DFT results

We ran OFR2 on Mg4Rh2Ag3 (#164) and found that its heat of formation is -0.26 eV/atom.

When Sr_{Mo} in A15 Mo3Si (#223) (sublattice concentration 1/24) is calculated with r2SCAN, the length of lattice vector a is 4.923 Å, the mean distance between the dopant and its 14 nearest neighbours is 2.929 Å and the relative variation of the volume per atom is 2.376 %.

When chalcopyrite AgGaS2 (#122) is calculated with PBEsol, the mean atomic volume is 20.9 A^3/atom. Measurements on it find a volume of 21.15 Å³/atom (diffraction).

When MgIn2CuAl3Ge2 (#38) is calculated with PET-OMat-S (machine-learned potential), the polycrystalline shear modulus in the Voigt-Reuss-Hill approximation is 19.64 GPa, the E_VRH is 52.79 GPa, the highest zone-center phonon frequency of the computed cell is 273.1 1/cm, the Mg3CuAl3Ge2–In3CuAl3Ge2 mixing energy (P-62m endmembers as reference) is 22.79 meV per atom, the Poisson's ratio (Voigt–Reuss–Hill average) is 0.344 and the polycrystalline longitudinal sound velocity is 3.975 km s⁻¹.

When GaLuO3 (#63) is calculated with r2SCAN, the heat of formation is -2.95 eV/atom.

We ran HSE06 on As_{Cu} in orthorhombic Cu2ZnSiSe4 (sublattice concentration 1/8) (remark: doubtful: it includes the strain energy of another functional's geometry) and found that its substitution energy E_sub is 2.75 eV.

We ran r2SCAN on S_{Te} (site 2 of 2) in Nb2Te (#12) (sublattice concentration 1/12) and found that its substitution energy E_sub is -1.19 eV.

We ran r2SCAN+SOC on the (110) surface of Pd3InSn2 (#63) (12.2 Å thick) (remark: doubtful: it includes the strain energy of another functional's geometry) and found that its surface formation energy is 1.06 J m-2.